Compound; Symmetry; System; Functional; Remark; Result; expt.
Sc2GaSb; Cmcm; -1.2% uniaxial strain along [001]; DFT-HSE06; -; average volume per atom 22.6 Å³/atom; -
Hg2Al3GaTe8; C2; -; LAK; doubtful: it includes the strain energy of another functional's geometry; formation energy per atom -0.36 eV/atom; -
monoclinic Ag2CuAu9; #12; +1.5% (100) biaxial strain, out-of-plane dimension fixed; SevenNet-0 (machine-learned potential); -; "elastic strain energy 5.864 meV/atom; ⟨σ∥⟩ (tension positive) 3.384 GPa"; -
hexagonal BaInP; #194; lattice fixed to that of BaAgP; DFT-r2SCAN; -; calculated electronic band gap 0.00 eV; -
orthorhombic Mg5Ag6Pb; #71; -; DFT-r2SCAN; -; "mass density 7.150 g/cm3; average nearest-neighbor distance ⟨dNN⟩ 2.827 Å; length of lattice vector a 4.684 Å; cell parameter along the b axis 6.869 Å; lattice parameter c 14.09 Å; mean distance d_avg of the 14 nearest atoms from the Pb site 3.166 Å"; -
RbClF6; R-3m; on the lattice of KClF6; HSE06+BSE; -; "binding energy of the lowest zero-momentum exciton 2.660 eV; lowest bright exciton energy 1.899 eV"; -
orthorhombic NdRh2Cd; #51; -; DFT-PBEsol; -; "mass density 9.634 g/cm3; average nearest-neighbor distance ⟨dNN⟩ 2.710 Å; length of lattice vector a 5.254 Å; cell parameter along the b axis 4.334 Å; lattice parameter c 7.002 Å; avg. 1NN shell distance (Rh site) 2.764 Å"; -
tetragonal AuAlSnSe4; #82; -; HISS; -; bulk modulus K 36 GPa; -
tetragonal ScCu2O4; #88; -; SevenNet-l3i5 (machine-learned potential); -; "G_Hill 48.72 GPa; VRH Young's modulus 133.8 GPa; elastic stiffness constant C11 248.6 GPa; elastic stiffness constant C12 130.6 GPa; elastic stiffness constant C13 124.0 GPa; elastic stiffness constant C33 336.1 GPa"; -
orthorhombic manganese tetraboride; #71; (001) biaxial strain, ε = +1%; DFT-r2SCAN; -; magnetic moment 0.13 μB/atom; -
Pd3InSn2; P4mm; -; r2SCAN+rVV10; -; DOS within ~0.2 eV of EF 0.246 states/eV per atom; -
Pd2Al; I4/mcm; -; DFT-r2SCAN; -; formation energy per atom -0.70 eV/atom; -
cubic Zr3As4; #220; -2.4% strain along [001], no Poisson relaxation; DFT-PBEsol; -; calculated electronic band gap 0.00 eV; -
RbCaH3; Pm-3m; -; DFT-HSE06; -; average volume per atom 18.6 Å³/atom; volume 18.80 Å³/atom (diffraction)
orthorhombic C2N2S2Se; #62; (001) biaxial strain, ε = +2.4%; MACE-MPA-0+D3(BJ) (machine-learned potential); -; "elastic strain energy 1.768 meV/atom; ⟨σ∥⟩ (tension positive) 0.583 GPa"; -
monoclinic HgTl2PbBr4; #12; -; DFT-PBEsol; -; average volume per atom 32.3 Å³/atom; -
LiYBr4; P2/m; -; HSE06+D3; -; "length of lattice vector a 6.811 Å; cell parameter along the b axis 4.074 Å; lattice parameter c 6.918 Å; mass density 3.784 g/cm3; average nearest-neighbor distance ⟨dNN⟩ 2.768 Å; cell angle beta (conventional cell) 108.2 °"; -
Cu3HgZn; C2/c; -; DFT-PBEsol; -; formation energy per atom 0.04 eV/atom; -
triclinic C6H10Cl4N4Sn; #2; at 4 gigapascals; HSE06+D3; -; calculated minimum direct energy gap 2.262 eV; -
monoclinic Fe5Ni6Si; #12; -; DFT-PBEsol; -; "DOS within ~0.4 eV of EF 0.841 states/eV per atom; spin polarization near the Fermi level -29.41 %; largest local spin magnetic moment μ_spin 2.440 Bohr magnetons"; -
cubic U3ReO12; #229; +2.25% (110) biaxial strain, out-of-plane dimension fixed; DFT-PBEsol; doubtful; "DOS within ~0.4 eV of EF 0.958 states/eV per atom; spin polarization near the Fermi level 18.43 %"; -
trigonal Nb2Ti4Mo3; #164; -; vdW-DF-cx; -; DOS within ~0.2 eV of EF 1.485 states/eV per atom; -
hexagonal MnNi6Zn; #187; [1-100] axis strained uniaxially by -1.2%; OFR2; -; "DOS within ~0.2 eV of EF 0.848 states/eV per atom; spin polarization near the Fermi level -44.27 %; largest local spin magnetic moment μ_spin 3.366 Bohr magnetons"; -
tetragonal K2MgCl2I2; #139; -; MN12-SX; -; "onset of the high-absorption region (α ≥ 10/μm) 6.015 eV; reflectivity at 589 nm 8.054 %; real part of the complex refractive index at 589 nm 1.792; extinction coefficient at 589 nm 0.000; real part of the complex refractive index at 193 nm 2.444; extinction coefficient at 193 nm 0.234"; -